DFT results

tetragonal La-Mn-Al compound LaMnAl₆ (P4/mmm), spins alternating (100) planes
functional: r2SCAN+rVV10
magnetic moment: 0.0 μB/atom

tetragonal Co-Ru-Ni compound Co₃RuNi₄ (P4/mmm)
functional: PBEsol
magnetic moment: 0.9 μB/atom

wolframite-type NiMoO4 (P2/c), spins 120° spiral
functional: LDA
magnetic moment: 0.0 μB/atom

cubic manganese cobalt boride (Mn₂Co₂₁B₆) (Fm3̄m)
functional: PBEsol
magnetic moment: 0.8 μB/atom

monoclinic Ba₂MnB₂O₆ (C2/m), spins alternating (110) planes
functional: MS1
magnetic moment: 0.0 μB/atom

FeCo3Ni3 (Cm)
functional: PBEsol
magnetic moment: 1.3 μB/atom

trigonal platinum ruthenium fluoride (PtRuF₆) (P312)
functional: LDA
magnetic moment: 0.0 μB/atom

orthorhombic iron carbide (Fe₃C₂) (Cmcm)
functional: HISS
remark: doubtful: it relaxed to a cell whose proportions differ from the given one's by over 8%
magnetic moment: 1.6 μB/atom

MnNi7 (Fm-3m)
functional: HSEsol
magnetic moment: 1.2 μB/atom

orthorhombic Ir-Fe compound Ir₃Fe (Cmcm), +2% biaxial strain in the (001) plane, other dimensions held
functional: N12
magnetic moment: 0.0 μB/atom

orthorhombic Mn-Fe-Co-Ni compound Mn₂Fe₄CoNi₅ (Pmm2), +0.5% uniaxial strain along [010]
functional: HSE06
magnetic moment: 2.0 μB/atom

rhombohedral strontium scandium iron oxide (SrSc₂FeO₆) (R3̄)
functional: PBEsol
magnetic moment: 0.2 μB/atom

hexagonal nickel cobalt germanide (NiCo₅Ge₃) (P6₃/mcm)
functional: PBEsol+SOC
magnetic moment: 0.2 μB/atom

Mn2In3 (P4/m), on the lattice of Ti2In3
functional: PBEsol+SOC
magnetic moment: 1.4 μB/atom

rhombohedral Fe-Co-In compound Fe₄CoIn₂ (R3̄m)
functional: r2SCAN
magnetic moment: 1.6 μB/atom

tetragonal silver manganese antimonide (Ag₅Mn₂Sb) (I4mm)
functional: r2SCAN
magnetic moment: 0.0 μB/atom

tetragonal americium oxychloride (P4/nmm)
functional: HSE06
magnetic moment: 2.0 μB/atom

hexagonal iron cobalt germanide (FeCo₆Ge) (P6̄m2)
functional: PBEsol+SOC
magnetic moment: 1.3 μB/atom

Co10NiPtAl4 (Imm2)
functional: WC
magnetic moment: 0.8 μB/atom

EuSrTi2O6 (I-42m)
functional: HSE06
magnetic moment: 0.7 μB/atom

orthorhombic iron thallium telluride (Fe₂TlTe₃) (Cmcm), spins up-up-down-down
functional: PBEsol
magnetic moment: 0.0 μB/atom

tetragonal Ti-Co-Ag-Al compound Ti₄CoAg₈Al₃ (P4/mmm), at 8 GPa
functional: HSEsol
magnetic moment: 0.4 μB/atom

trigonal RbCrTeO₆ (P312), at 15 GPa
functional: PBEsol
magnetic moment: 0.1 μB/atom

orthorhombic Ti-Ir-Mn compound Ti₂Ir₅Mn (Amm2)
functional: r2SCAN
magnetic moment: 0.4 μB/atom

orthorhombic IrAsO₂F₆ (Cmmm)
functional: rev-vdW-DF2
magnetic moment: 0.2 μB/atom

C12H11Cl3CoN6 (P-1), at 0.5 GPa
functional: r2SCAN+rVV10
magnetic moment: 0.1 μB/atom

monoclinic Co-Ga-Al-In compound Co₃GaAl₂In (C2/m)
functional: SCAN+rVV10
magnetic moment: 0.2 μB/atom

monoclinic nickel phosphorus trisulfide (C2/m), +2% uniaxial strain along [100]
functional: rev-vdW-DF2
magnetic moment: 0.0 μB/atom

rhombohedral V-W-Mn compound V₂WMn₂ (R3̄m), on the lattice of V2WMo2
functional: r2SCAN
remark: doubtful
magnetic moment: 0.8 μB/atom

rhombohedral calcium nickel selenide (Ca₄NiSe₅) (R3̄m)
functional: PBEsol
magnetic moment: 0.2 μB/atom

tetragonal Fe-Co-Rh compound Fe₅CoRh₂ (I4/mmm), -2.25% biaxial strain in the (001) plane
functional: rMS-RPBEl
magnetic moment: 2.3 μB/atom

tetragonal uranium copper silicide (UCu₂Si₂) (I4/mmm)
functional: HISS
magnetic moment: 0.1 μB/atom
observed: net moment 0.35 μB/atom (at 2 K, by magnetisation measurements, on a single crystal)